DFT results

Compound	Space group	Case	lab value	Theory	Computed energy band gap [eV]
La3CdO	Pm-3m	-	-	r²SCAN	0.00
AlGaSrTe4	P4/nbm	at the lattice parameters of BaGaAlTe4	-	DD-r2SCANH+SOC	1.88
CdInPS	R3m	-	-	HSE06	1.57
PdSc3	Immm	-	-	LDA	0.00
alpha-PbO	P4/nmm	+0.8% uniaxial strain along [100]	unstrained PbO (P4/nmm): band gap 1.94 eV (300 K, optical absorption)	HSE06	1.91
Bi2Sn2Te5	P-3m1	-	-	B3LYP	1.17
PtTe2	P-3m1	-1.6% biaxial strain in the (0001) plane	PtTe2 (layered 1T, P-3m1): band gap 0.5 eV (monolayer, scanning tunneling spectroscopy)	r²SCAN	0.00
VAg3SSe3	R3m	-	-	DD-r2SCANH	1.98